First-principles data

GGA-PBEsol predicts that Ge₃C in P6₃mc, #186 (remark: without LO-TO splitting) has a highest Γ-point phonon frequency of 621 cm-1.
SevenNet-l3i5 (machine-learned potential) gives Sr₂TiNbO₆ in I4/m, #87 (remark: without LO-TO splitting) a highest Γ-point phonon frequency of 708 cm-1.
In the lab, Si0.5Ge0.5 (diamond-type random alloy, Fd-3m) shows a highest zone-centre phonon of 490 cm⁻¹ (film, 300 K, Raman scattering). GFN1-xTB (tight binding) gives ordered Si₀.₅Ge₀.₅ in P3m1, #156 ((10-10)-plane biaxial strain: +1%) (remark: without LO-TO splitting) a highest Γ-point phonon frequency of 426 cm-1.
GGA-PBEsol gives CaCNSb in R3m, #160 (at p = 0.5 GPa) (remark: without LO-TO splitting) a highest Γ-point phonon frequency of 1738 cm-1.
GGA-PBE predicts that Sc₈InGaAl₂N₁₂ in P-1, #2 (remark: without LO-TO splitting) has a highest Γ-point phonon frequency of 685 cm-1.
GGA-PBEsol predicts that ordered NaTa₀.₅Nb₀.₅O₃ in R-3, #148 (remark: without LO-TO splitting) has a highest Γ-point phonon frequency of 924 cm-1.
When KMgF3 (Pm-3m) is measured, the highest zone-centre phonon is 457 cm⁻¹ (at room temperature, by far-infrared reflectivity, on a single crystal). LDA predicts that cubic perovskite potassium trifluoromagnesate in Pm-3m, #221 (remark: without LO-TO splitting) has a highest Γ-point phonon frequency of 522 cm-1.
GGA-PBEsol predicts that MgAgAs-type TiPtGe ((001)-plane biaxial strain: +1.6%) (remark: without LO-TO splitting) has a highest Γ-point phonon frequency of 250 cm-1.
Experimentally, AlN (F-43m) has a highest zone-centre phonon of 646 cm⁻¹ (film, infrared spectroscopic ellipsometry). r²SCAN gives w-aluminium nitride (uniaxial [0001] strain of -1.6%) (remark: without LO-TO splitting) a highest Γ-point phonon frequency of 756 cm-1.
PET-OMAD-S (machine-learned potential) predicts that ordered Sn₀.₅Ge₀.₅ in Pmma, #51 (applied [100]–[010] shear of +1.5%) (remark: without LO-TO splitting) has a highest Γ-point phonon frequency of 233 cm-1.
PET-MAD-S 1.6 (machine-learned potential) gives a two-dimensional (2D) nanosheet of ordered MoSe₁.₅S₀.₅ (remark: without LO-TO splitting) a highest Γ-point phonon frequency of 398 cm-1.
PET-OMAD-S (machine-learned potential) predicts that ordered AlAs₀.₅Sb₀.₅ in R3m, #160 (applied [1-100]–[0001] shear of +6.75%) (remark: without LO-TO splitting) has a highest Γ-point phonon frequency of 349 cm-1.
GGA-PBEsol gives a two-dimensional (2D) nanosheet of GaSBr (both in-plane lattice constants changed by -0.5%) (remark: without LO-TO splitting) a highest Γ-point phonon frequency of 352 cm-1.
GGA-PBEsol predicts that In₄Te₅O in Cm, #8 (remark: without LO-TO splitting) has a highest Γ-point phonon frequency of 638 cm-1.
GGA-PBEsol predicts that InAgO in P4/mmm (remark: without LO-TO splitting) has a highest Γ-point phonon frequency of 364 cm-1.
LDA gives In2AlP2Sb in I-4m2 (+0.75% biaxial strain in the (001) plane) (remark: without LO-TO splitting) a highest Γ-point phonon frequency of 385 cm-1.
GGA-PBE predicts that CaTiO₂S in P3m1, #156 (remark: without LO-TO splitting) has a highest Γ-point phonon frequency of 623 cm-1.
MACE-MPA-0 (machine-learned potential) predicts that CdMn₅S₆ in C2/m, #12 (remark: not the ground state; without LO-TO splitting) has a highest Γ-point phonon frequency of 265 cm-1.
PBE+D3(BJ) gives ordered MoS₁.₅Se₀.₅ in P3m1, #156 (uniaxial strain ∥ [1-100]: +3%, transverse dimensions constant) (remark: without LO-TO splitting) a highest Γ-point phonon frequency of 453 cm-1.
GGA-PBEsol predicts that CaGa₂ in P6₃/mmc, #194 (+2% biaxial strain in (0001), no Poisson relaxation) (remark: without LO-TO splitting) has a highest Γ-point phonon frequency of 230 cm-1.
r²SCAN predicts that NiAs-type SnCu in P63/mmc (remark: without LO-TO splitting) has a highest Γ-point phonon frequency of 231 cm-1.
MACE-MPA-0+D3(BJ) (machine-learned potential) predicts that CdAl2SiO6 in P-3m1 (remark: without LO-TO splitting) has a highest Γ-point phonon frequency of 879 cm-1.
r2SCAN+D3(BJ) predicts that ordered In₀.₅Ga₀.₅Se in R3m, #160 (uniaxial [1-100] strain of +1.5%) (remark: without LO-TO splitting) has a highest Γ-point phonon frequency of 268 cm-1.
MACE-MPA-0 (machine-learned potential) gives ordered Ni₂Ti₀.₅Zr₀.₅Si₂ in Cmmm, #65 (remark: without LO-TO splitting) a highest Γ-point phonon frequency of 466 cm-1.